DFT results

trippkeite (CuAs$_{2}$O$_{4}$) was studied in revPBE (remark: it relaxed far from the starting structure; the highest polar mode's), where its TO phonon at Γ equals 716 cm⁻¹.
Experiment gives KNO3 (Pnma) a formation enthalpy of -494.63 kJ/mol (α, orthorhombic, G0_2, 298 K). Within r²SCAN0, α-KNO3 (Pnma) is found to have an energy of formation of -1.01 eV per atom.
Experimentally, HfZn2 (Fd-3m) has a = 7.32 Å (experimental value quoted from Drašner and Blažina). Within BLYP, C15 HfZn2 (Fd-3m) is found to have a lattice constant a of 7.460 Å.
In the lab, Tl6SI4 (P4/mnc) shows a band gap of 2.04 eV (direct). Within DFT (PBEsol), Tl$_{6}$SI$_{4}$ (P4/mnc, tetragonal) is found to have a calculated band gap of 1.34 eV.
When Bi2Fe4O9 (Pbam) is measured, a = 7.905, b = 8.428, c = 6.005 Å (diffraction, on the paper's own axes). Within rev-vdW-DF2, mullite-type Bi$_{2}$Fe$_{4}$O$_{9}$ is found to have a lattice constant a of 7.970 Å, a lattice constant b of 8.491 Å and a lattice constant c of 5.975 Å.
Within DFT (PBE), mullite-type Bi$_{2}$Ga$_{4}$O$_{9}$ is found to have an elastic constant C33 of 190 GPa, an elastic constant C44 of 58.3 GPa and an elastic constant C66 of 66.3 GPa.
As measured, GaP (F-43m) has a band gap of 2.25 eV (p-type). cubic GaP (r²SCAN-relaxed geometry) was studied in r²SCANh, where its calculated band gap equals 2.32 eV.
Experimentally, Li2ZrF6 (P-31m) has a volume of 11.09 Å³/atom (diffraction). Within B3LYP, Li$_{2}$ZrF$_{6}$ (P-31m, trigonal) is found to have a volume of 11.3 Å³ per atom.